| compound | symmetry | case | functional | remark | result | experiment |
|---|---|---|---|---|---|---|
| Pb6CdSe7 | I4/mmm | +0.5% biaxial strain in the (110) plane | GW (G₀W₀@r2SCAN) | doubtful: the step to a band edge, which was taken from another method's bands, may not hold here | calculated bandgap energy 0.94 eV | - |
| Ca3N2 | P-3m1 | -2.4% biaxial strain in the (10-10) plane | HSE | - | lowest optical phonon frequency at Γ (imaginary shown as negative) 124.6 cm-1 | - |
| V2NiSi2 | P4/mbm | - | r²SCAN | - | resistivity ρ at 300 K 101.1 μΩ·cm | - |
| Ba2LuO3Br | P4/nmm | - | GGA-PBEsol | - | bulk modulus 63 GPa | - |
| InN | F-43m | - | HSE | - | cell volume per atom 15.5 A^3/atom | InN (P63mc): volume = 15.39 Å³/atom (diffraction) |
| MnNi2 | Fd-3m | - | HSE | not the ground state | lowest optical phonon frequency at Γ (imaginary shown as negative) 150.7 cm-1 | - |
| Rh2Ru | Immm | - | LDA | doubtful: it includes the strain energy of another functional's geometry | E_f 0.03 eV/atom | - |
| SiGe2 | Pnnm | - | HSE | - | lowest optical phonon frequency at Γ (imaginary shown as negative) 62.81 cm-1 | - |
| ScLa2 | I4/mmm | - | HSE | - | density of states within about 0.2 eV of the Fermi energy 1.059 states/eV per atom | - |
| ZrAs2O6F2 | P-3m1 | at 4 GPa | r2SCAN+D3(BJ) | - | lowest optical phonon frequency at Γ (imaginary shown as negative) 66.71 cm-1 | - |
| SrCl2 | P-3m1 | - | r2SCAN+D3(BJ) | doubtful: two programs disagree under rev-vdW-DF2 | unit-cell parameter c 5.608 Å | - |
| AuAlI4 | I-4 | - | HSE | - | C13 5.64 GPa; C33 13.68 GPa; C44 7.02 GPa; Poisson's ratio (Hill) 0.203; polycrystalline longitudinal sound velocity 1.549 km s⁻¹; polycrystalline shear wave velocity 0.945 km s⁻¹ | - |
| Ba2Al6BiSb | Amm2 | - | GGA-PBEsol | - | lowest optical phonon frequency at Γ (imaginary shown as negative) 37.55 cm-1 | - |
| V3B4 | Immm | +2% uniaxial strain along [100] | r²SCAN | - | cell length a 3.027 Å; unit-cell parameter b 3.011 Å; unit-cell parameter c 13.13 Å; ρ_calc 5.441 g/cc; mean NN distance 1.957 Å; min. V–1NN distance 2.198 Å | V3B4 (Immm): a = 2.986, b = 3.03, c = 13.18 Å (diffraction, on the paper's own axes); unstrained V3B4 (Immm): density = 5.46 g/cm³ (X-ray) |
| Fe4Ga3 | I4/mmm | - | MS-PBEl | - | net magnetization 1.37 Bohr magnetons per atom | - |
| YAgGa2Al | I-4m2 | - | LDA | - | cell volume per atom 18.0 A^3/atom | - |